First-principles data

Task: estimate the DFT-r2SCAN result for a neutral missing niobium atom (V<sub>Nb</sub>) in lithium barium niobium nitride Li<sub>3</sub>Ba<sub>2</sub>NbN<sub>4</sub> (space group C2/c) (periodic cell with 60 atoms) (remark: doubtful: a label or description may not fit the structure that was computed).
Answer: calculated widest gap near the Fermi level 1.648 eV and calculated gap between filled and empty levels 0.358 eV

Q: What does DD-r2SCANH give for scandium at the gadolinium position (Sc<sub>Gd</sub>) in M-type gadolinium tantalate (1 out of 4)?
A: The calculated widest gap near the Fermi level is 6.168 eV, the calculated gap between filled and empty levels is 6.168 eV, the net spin moment of the cell is 21 μB and the largest spin moment on one atom is 6.949 μB.

Q: What does DFT-r2SCAN give for selenium at the bromine position (Se<sub>Br</sub>) in Ba<sub>2</sub>H<sub>3</sub>Br (space group P-3m1) (1 out of 9) (remark: doubtful: the k-mesh, or the interpolation on it, may be too coarse)?
A: The calculated widest gap near the Fermi level is 2.579 eV.

Q: What does HISS give for the indium gallium aluminum nitride InGa<sub>5</sub>Al<sub>2</sub>N<sub>8</sub> (space group C222)?
A: The calculated widest gap near the Fermi level is 3.877 eV and the calculated gap between filled and empty levels is 3.877 eV.

Task: estimate the r2SCANh result for Pt substituting for Hg in Hg2Mo2O7 (space group P2/c) (1 in 8).
Answer: calculated widest gap near the Fermi level 2.136 eV and calculated gap between filled and empty levels 2.136 eV

Task: estimate the TPSSh result for vanadium at the niobium position in B-niobium(V) oxide (space group C2/c) (1 out of 8).
Answer: calculated widest gap near the Fermi level 3.320 eV and calculated gap between filled and empty levels 3.320 eV
Experimentally, undoped Nb2O5 (phase not stated) has a band gap of 3.4 eV (approximate).

Task: estimate the DFT-HSE06 result for sulfur at the arsenic position (S<sub>As</sub>) (site 4 of 4) in Al<sub>7</sub>P<sub>3</sub>As<sub>4</sub> (space group P1) (1 out of 8).
Answer: calculated widest gap near the Fermi level 1.984 eV and calculated gap between filled and empty levels 0.000 eV

Q: What does DFT-HSE06 give for tellurium at the tin position (Te<sub>Sn</sub>) (3-fold site) in tritin tetroxide (space group P2<sub>1</sub>/c) (1 out of 12)?
A: The calculated widest gap near the Fermi level is 1.571 eV and the calculated gap between filled and empty levels is 1.571 eV.
In experiments on Sn3O4 (P21/c), the band gap is 2.46 eV (powder, nanostructure, UV-vis diffuse reflectance).

Q: What does DFT-HSE06 give for a neutral Au vacancy in Cs3Au2I (space group P4/mmm) (24-atom cell)?
A: The calculated widest gap near the Fermi level is 2.137 eV and the calculated gap between filled and empty levels is 0.000 eV.

Q: What does r2SCAN+rVV10 give for the indium gallium aluminum phosphide InGa<sub>3</sub>Al<sub>2</sub>P<sub>6</sub> (space group C222)?
A: The calculated widest gap near the Fermi level is 1.822 eV and the calculated gap between filled and empty levels is 1.822 eV.

Task: estimate the DFT-HSE06 result for the magnesium cadmium zinc telluride Mg<sub>2</sub>Cd<sub>2</sub>ZnTe<sub>5</sub> (space group Cm).
Answer: calculated widest gap near the Fermi level 1.968 eV and calculated gap between filled and empty levels 1.968 eV

Task: estimate the DFT-r2SCAN result for K substituting for Ba in Ba6ZrO8 (space group I4/mmm) (1 in 12).
Answer: calculated widest gap near the Fermi level 3.046 eV and calculated gap between filled and empty levels 0.000 eV